Calculated properties

Task: estimate the mTASK result for triclinic MgMnW2O8 [P-1] (2 + 2 superlattice) (remark: not the ground state).
Answer: total magnetic moment per atom 0.42 Bohr magnetons per atom

Q: What does TASK give for tetragonal HfTiFe4Al2 [P4/nmm] (2 + 2 superlattice) (remark: doubtful)?
A: The total magnetic moment per atom is 0.91 Bohr magnetons per atom.

Q: What does SOGGA give for gamma′-TiCo3?
A: The total magnetic moment per atom is 0.61 Bohr magnetons per atom.

Q: What does LDA give for rhombohedral Ru2CoNi2Al3 [R3m]?
A: The total magnetic moment per atom is 0.29 Bohr magnetons per atom.

Q: What does LDA+SOC give for cubic TaRuCoAl [F-43m]?
A: The total magnetic moment per atom is 0.17 Bohr magnetons per atom.

Q: What does PBEsol give for cubic Cr2As [Fm-3m] (remark: not the ground state)?
A: The total magnetic moment per atom is 1.32 Bohr magnetons per atom.

Q: What does r2SCAN give for rhombohedral TiNi4 [R-3m]?
A: The total magnetic moment per atom is 0.42 Bohr magnetons per atom.

Q: What does HSE03 give for monoclinic MnPtSe2S2 [Cm] (1 + 1 superlattice)?
A: The total magnetic moment per atom is 0.50 Bohr magnetons per atom.

Q: What does SCAN give for Ba2RuNbO6 [Fm-3m]?
A: The total magnetic moment per atom is 0.00 Bohr magnetons per atom.

Task: estimate the HSE03 result for a two-dimensional structure of neptunyl(VI) fluoride (NpO2F2).
Answer: total magnetic moment per atom 0.20 Bohr magnetons per atom

Q: What does HSEsol give for Mg4CoCu3 [P4/mmm]?
A: The total magnetic moment per atom is 0.19 Bohr magnetons per atom.

Q: What does HSE06 give for tetragonal Fe2RbSe2 [I4/mmm]?
A: The total magnetic moment per atom is 1.40 Bohr magnetons per atom.

Q: What does r2SCAN give for tetragonal MoBO4 [I-4]?
A: The total magnetic moment per atom is 0.17 Bohr magnetons per atom.

Q: What does TASK give for tetragonal FeNi4 [I4/m]?
A: The total magnetic moment per atom is 1.17 Bohr magnetons per atom.
Experiment gives Fe0.2Ni0.8 (alloy, Fm-3m) a saturation moment per atom of 1.06 μB (magnetization below 5 K).

Q: What does EV93 give for Li2MnBr4 [Cmmm]?
A: The total magnetic moment per atom is 0.71 Bohr magnetons per atom.

Q: What does TASK give for tetragonal ErVS4 [I41/amd]?
A: The total magnetic moment per atom is 0.50 Bohr magnetons per atom.

Task: estimate the OFR2 result for orthorhombic PtPdNiAl [Pmmm].
Answer: total magnetic moment per atom 0.16 Bohr magnetons per atom

Q: What does r2SCAN give for tetragonal GdZn2Ge2 [I4/mmm]?
A: The total magnetic moment per atom is 1.42 Bohr magnetons per atom.

Q: What does HSE06 give for Mn2N [Pnnm]?
A: The total magnetic moment per atom is 1.85 Bohr magnetons per atom.

Q: What does r2SCAN give for Nd2MnReGe2 [P-4m2] (1 + 1 superlattice) (remark: doubtful: the cell isn't fully relaxed)?
A: The total magnetic moment per atom is 1.88 Bohr magnetons per atom.

Task: estimate the HSE06 result for monoclinic KGdSeS [P2/m].
Answer: total magnetic moment per atom 1.75 Bohr magnetons per atom

Q: What does HISS give for orthorhombic Co4Fe2AlGa [Pmmn] (2 + 2 superlattice)?
A: The total magnetic moment per atom is 1.41 Bohr magnetons per atom.

Task: estimate the PBEsol result for hexagonal EuZnSi [P63/mmc].
Answer: total magnetic moment per atom 2.33 Bohr magnetons per atom

Task: estimate the PBEsol result for tetragonal GdTi2Ir2 [I4/mmm].
Answer: total magnetic moment per atom 1.48 Bohr magnetons per atom

Task: estimate the WC result for tetragonal Fe2Co4ZnSi [P4/mmm] (1 + 1 superlattice).
Answer: total magnetic moment per atom 1.24 Bohr magnetons per atom

Task: estimate the MS-PBEl result for monoclinic MnRuP4 [P2/m].
Answer: total magnetic moment per atom 0.17 Bohr magnetons per atom

Task: estimate the AM05 result for tetragonal Mn2FeAl [P4/mmm].
Answer: total magnetic moment per atom 1.36 Bohr magnetons per atom

Task: estimate the BEEF-vdW result for LaTaFeSn2 [Cmme] (1 + 1 superlattice).
Answer: total magnetic moment per atom 0.48 Bohr magnetons per atom

Q: What does r2SCAN give for trigonal Ru6Co4CuNi [P3m1] (2 + 2 superlattice)?
A: The total magnetic moment per atom is 0.67 Bohr magnetons per atom.

Task: estimate the HSE06 result for orthorhombic Ni4Au [Immm].
Answer: total magnetic moment per atom 0.67 Bohr magnetons per atom

Task: estimate the r2SCAN result for Li2Au2Ni [Pmmn] (2 + 2 superlattice) (remark: doubtful).
Answer: total magnetic moment per atom 0.09 Bohr magnetons per atom

Task: estimate the PBEsol+SOC result for monoclinic RbGdSeS [P2/m].
Answer: total magnetic moment per atom 1.74 Bohr magnetons per atom